Calculated properties

compound, space group, system, functional, remark, V/N [Å3/atom], measured
rhombohedral Pb4 Sn3 Te7, No. 160, -, SevenNet-0 (machine-learned potential), -, 34.3, -
trigonal Al2 As1 In1 P2, No. 156, -, GFN1-xTB (tight binding), -, 23.0, -
tetragonal Li2 O2 Sr1, No. 141, -, rigid-ion Morse (force field), -, 13.9, -
monoclinic Hg3 Se1 Te2, No. 9, -, r²SCAN, -, 33.5, -
Ta2Co2Al, P4/mbm, +3% biaxial strain in the (001) plane, r²SCAN, -, 14.6, -
triclinic ordered P2Se2.75S0.25, No. 1, -, r2SCAN+D3(BJ), -, 24.9, -
SiS2, C2, -, r²SCAN, -, 27.7, SiS2 (I-42d): volume = 21.34 Å³/atom (diffraction)
Cs2TlCl5, I4mm, +1.5% uniaxial strain along [110], LAK, -, 36.4, unstrained Cs2TlCl5 (Pnma): volume = 32.49 Å³/atom (diffraction)
Lu2TeS, R3m, -, LDA, -, 21.7, -
tetragonal Hf3 Te2, No. 139, +1.5% [100] uniaxial strain, r2SCAN+D3(BJ), -, 24.7, -
orthorhombic Br3 Cl1 I2 Rb2 W1, No. 42, +0.5% [100] uniaxial strain, r²SCAN, -, 35.1, -
tetragonal Cu2 Ni5 V1, No. 139, +2.4% biaxial strain parallel to (001), GGA-PBEsol, -, 10.9, -
orthorhombic Ga5 Zn1, No. 65, -, SevenNet-0 (machine-learned potential), doubtful: it relaxed to a cell whose proportions differ from the given one's by over 8%, 18.4, -
monoclinic Au2 Ba2 Lu1 Sc1 Te6, No. 12, -, PET-OMat-S (machine-learned potential), -, 31.6, -
Cs2RbAsF6, Fm-3m, -, LAK, -, 20.8, -
triclinic C8H10ClN3O, No. 2, -, BEEF-vdW, -, 11.2, "volume = 10.06 Å³/atom (150 K, diffraction)"
orthorhombic Sn2 Sr3 Zn2, No. 71, -, SevenNet-0 (machine-learned potential), -, 31.5, -
orthorhombic La4 O8 Pt1, No. 65, at 3 GPa, r2SCAN+D3(BJ)-ATM, -, 14.1, -
FeGe2, I4/mcm, -, GGA-PBEsol, -, 13.7, -
Ga4BPAs4, Imm2, +2% biaxial strain in the (100) plane, PET-OMAD-S (machine-learned potential), -, 20.7, -
trigonal Ge1 Pb1 Si1, No. 164, -, GGA-PBEsol, -, 26.0, -
trigonal Bi1 In6 P3 Sb2, No. 156, -, LDA, -, 29.4, -
Ca3MgGe4O12, Pm, -, SevenNet-l3i5 (machine-learned potential), -, 10.5, -
trigonal Ag1 Al6 Cu2 Ni1, No. 156, -, GGA-PBEsol, -, 14.9, -
CuSiO3, Pmma, -2.4% biaxial strain in the (001) plane, rev-vdW-DF2, not the ground state, 11.4, unstrained CuSiO3 (R-3): volume = 15.50 Å³/atom (diffraction)
rhombohedral B2 O6 Pt1 Sr1, No. 148, -, r²SCAN, -, 11.6, -
2H-CuAlO2, -, -, vdW-DF-C09, -, 10.0, volume = 9.99 Å³/atom (diffraction)
Ti2N2S, Cmc21, -2% uniaxial strain along [001], GGA-PBEsol, -, 17.5, -
monoclinic O2 S1 Se1 Te2, No. 6, -, r2SCAN+D3(BJ), -, 19.6, -
tetragonal Al1 Cu1 Fe4 Te8, No. 111, -, PET-OMat-S (machine-learned potential), not the ground state, 29.0, -
Ti2Pt3, Cmcm, -, GGA-PBEsol, -, 15.3, -
SrNiGa6, P4/mmm, -, LDA, -, 17.5, -